DFT results

SrIrAl4Si2 (space group P4/mmm); PET-OMAD-S (machine-learned potential); volume 18 Å³ per atom
NiAs-type BaO, +2.4% uniaxial strain along [1-100]; rigid-ion Morse (force field) (remark: without LO-TO splitting); highest zone-center phonon 461 cm⁻¹; vs experiment: unstrained BaO (Fm-3m): highest zone-centre phonon = 146 cm⁻¹ (infrared TO mode)
Zr2BC (space group Amm2); PET-MAD-S 1.6 (machine-learned potential); formation energy -0.6 eV per atom
InNiCu2Sn8 (space group I4/mmm); r²SCAN+rVV10; formation energy 0.1 eV per atom
RhCuTe4 (space group P2/m), at 4 GPa; r2SCAN meta-GGA; lowest optical phonon at the zone centre (negative if imaginary) 72.05 cm⁻¹
MgZn3S3Se (space group R3m); DFT (PBEsol); formation energy -0.9 eV per atom
W2Cu (space group P-3m1); HSE06 hybrid DFT; density of states within about 0.2 eV of the Fermi level 0.529 states/eV per atom; mean Fermi velocity 5.044 10⁵ m/s; shear modulus (Hill average) 87.83 GPa; Young's modulus (Hill average) 236.7 GPa; elastic constant C11 407.4 GPa; elastic constant C12 197.1 GPa
fluorite-type CoSi2, +3% biaxial strain in the (110) plane; CHGNet 0.3.0 (machine-learned potential); volume 13 Å³ per atom; vs experiment: unstrained CoSi2 (Fm-3m): volume = 12.87 Å³/atom (diffraction)
α-Pt2Si, -2% uniaxial strain along [001]; r²SCAN+SOC; volume 15 Å³ per atom; vs experiment: unstrained Pt2Si (I4/mmm): volume = 15.49 Å³/atom (diffraction)
Li2TeI3Br3 (space group Cm); rVV10; formation energy -1.1 eV per atom
Mg3ZnSi2O8 (space group Cm), +2% uniaxial strain along [001]; DFT (PBEsol); lowest optical phonon at the zone centre (negative if imaginary) 73.43 cm⁻¹
Rh3Ge2 (space group P-3m1); DFT (PBEsol); bulk modulus 201 GPa
Cu2GaScTe4 (space group I-4); GW (G0W0 from r²SCAN); theoretical smallest direct gap 1.614 eV
TaWV2P4 (space group Fmm2); r2SCAN meta-GGA; formation energy -0.8 eV per atom
TaRhPt (space group P63/mmc); r2SCAN meta-GGA; density of states within about 0.2 eV of the Fermi level 0.592 states/eV per atom
Y2Si2Se7 (space group C2/m); r²SCAN+rVV10; hole mass (harmonic mean over directions) 0.582 m_e